First-principles data

Crystal, Symmetry, System, measured, Functional, Remark, Result
VCo2Sn, "Fm-3m, #225", -, volume = 13.46 Å³/atom (diffraction), PET-OMat-S (machine-learned potential), -, volume 13.6 Å³ per atom
Re3Ga, I4/mmm, -, -, SCAN, -, density of states within about 0.4 eV of the Fermi level 0.904 states/eV per atom
WSe2, -, nanosheet, -, HSE06@PBE, "doubtful: the step to a band edge, which was taken from another method's bands, may not hold here", electron affinity 3.10 eV
In2GaSb3, "P3m1, #156", -, -, DFT (PBE), -, density of states within about 0.4 eV of the Fermi level 0.062 states/eV per atom
ordered MoS1.5Se0.5, "P3m1, #156", -, -, GFN1-xTB (tight binding), doubtful: it relaxed to a cell whose proportions differ from the given one's by over 8%, volume 18.5 Å³ per atom
Ti2MoWC2, "P3m1, #156", "(2,2) superlattice", -, BLYP, -, density of states within about 0.4 eV of the Fermi level 0.530 states/eV per atom
L10 NiFe, "P4/mmm, #123", -, -, DFT (PBE), -, formation energy -0.06 eV per atom
SnSe2, -, "nanosheet, parallel-stacked bilayer, Se on top of Se", -, PBE+D3(BJ), -, lattice constant a 3.820 Å; mean distance to the nearest neighbour 2.727 Å; height between the outermost atoms 10.11 Å; spacing of the two layers' centres 6.897 Å
InGaSeTe, -, "nanosheet, bilayer, parallel stacking, Se above a hollow site", -, DFT-LDA, doubtful, electron affinity 4.95 eV
ordered Mo0.5W0.5N, "P3m1, #156", "(2,2) superlattice", -, DFT (PBEsol), -, volume 9.9 Å³ per atom
SbGaSe2S, -, "nanosheet, bilayer, 180° twist, Se on top of Sb", -, DFT-LDA, doubtful, ionization potential 5.31 eV
B2CTe, -, nanosheet, -, r2SCAN meta-GGA, doubtful, work function 2.98 eV